DFT results

orthorhombic Ga2 N4 Sc1 Y1 (space group Pmm2) / SOGGA / volume per atom: 13.5 A^3/atom
perovskite CdTiO3 (space group Pnma) / r²SCAN / volume per atom: 11.1 A^3/atom; vs measured: CdTiO3 (Pna21): volume = 11.03 Å³/atom (diffraction)
D019 WCo3 (space group P63/mmc), +1.2% biaxial strain in the (0001) plane / r²SCAN (remark: doubtful) / volume per atom: 11.5 A^3/atom; vs measured: unstrained WCo3 (P63/mmc): volume = 11.69 Å³/atom (diffraction)
rhombohedral As1 Ga2 In2 Sb3 (space group R-3m), uniaxially strained by -1.5% along [0001] / PET-OMAD-S (machine-learned potential) / volume per atom: 24.0 A^3/atom
rhombohedral Mg1 Pb2 S5 Sn2 (space group R3m) / r²SCAN / volume per atom: 24.0 A^3/atom
SC16 GaAs, uniaxially strained by +2% along [110] / MACE-MPA-0 (machine-learned potential) / volume per atom: 22.3 A^3/atom; vs measured: unstrained GaAs (F-43m): volume = 22.59 Å³/atom (diffraction)
monoclinic Hf5 Pb1 Se8 (space group C2/m), under biaxial strain of +1% in the (100) plane / rVV10 / volume per atom: 24.4 A^3/atom
rhombohedral Mg7 S5 Se1 Te1 (space group R3m) / r²SCAN / volume per atom: 19.1 A^3/atom
tetragonal Al5 Co1 Nb1 Ru5 (space group I-4m2) / r²SCAN / volume per atom: 13.4 A^3/atom
delafossite LaCuO2 (space group R-3m), -1.5% biaxial strain in the (11-20) plane / vdW-DF / volume per atom: 18.9 A^3/atom; vs measured: unstrained LaCuO2 (R-3m): volume = 18.10 Å³/atom (diffraction)
ZnAu2Ga (space group P63/mmc) / PBEsol / volume per atom: 17.3 A^3/atom
NaBrF2 (space group R-3m), at 5 GPa / LDA / volume per atom: 15.0 A^3/atom